{"compound": "Sc2TeS", "space_group": "R3m, no. 160", "system": "under biaxial strain of -2% in the (11-20) plane", "method": "r2SCAN", "atomic volume [A^3/atom]": 20.6}
{"compound": "PbSbNO2", "space_group": "Ima2, no. 46", "method": "PBEsol", "atomic volume [A^3/atom]": 13.4}
{"compound": "In4Ni4BiSb3", "space_group": "P-43m", "method": "HSE03", "atomic volume [A^3/atom]": 20.4}
{"compound": "CuBiW2O8", "space_group": "P1, no. 1", "system": "under biaxial strain of -1% in the (001) plane", "method": "PBEsol", "atomic volume [A^3/atom]": 13.2, "lab value": "unstrained CuBiW2O8 (P1): volume = 13.12 Å³/atom (diffraction)"}
{"compound": "La6LuScO2", "space_group": "Fm-3m, no. 225", "method": "r2SCAN", "atomic volume [A^3/atom]": 27.3}
{"compound": "MoAu6Al", "space_group": "P4/mmm, no. 123", "method": "PET-OMat-S (machine-learned potential)", "remark": "not the ground state", "atomic volume [A^3/atom]": 17.5}
{"compound": "NbW2VC4", "space_group": "Cmm2, no. 35", "method": "PET-OMat-S (machine-learned potential)", "atomic volume [A^3/atom]": 10.5}
{"compound": "BaRh2GaP", "space_group": "Fmm2, no. 42", "method": "PET-OMat-S (machine-learned potential)", "atomic volume [A^3/atom]": 21.3}
{"compound": "VMo2S5Se", "space_group": "P3m1", "method": "r2SCAN+D3(BJ)", "atomic volume [A^3/atom]": 18.1}
{"compound": "ZrGa2", "space_group": "P6/mmm", "method": "MACE-MPA-0 (machine-learned potential)", "atomic volume [A^3/atom]": 17.5, "lab value": "ZrGa2 (Cmmm): volume = 17.69 Å³/atom (diffraction)"}
{"compound": "Pb2SnSTe2", "space_group": "P3m1, no. 156", "system": "at a pressure of 1.5 GPa", "method": "LAK", "atomic volume [A^3/atom]": 33.4}
{"compound": "ilmenite-type magnesium metasilicate", "system": "+1.5% uniaxial deformation along [0001]", "method": "rigid-ion Morse (force field)", "atomic volume [A^3/atom]": 9.4, "lab value": "unstrained MgSiO3 (R-3): volume = 8.75 Å³/atom (diffraction)"}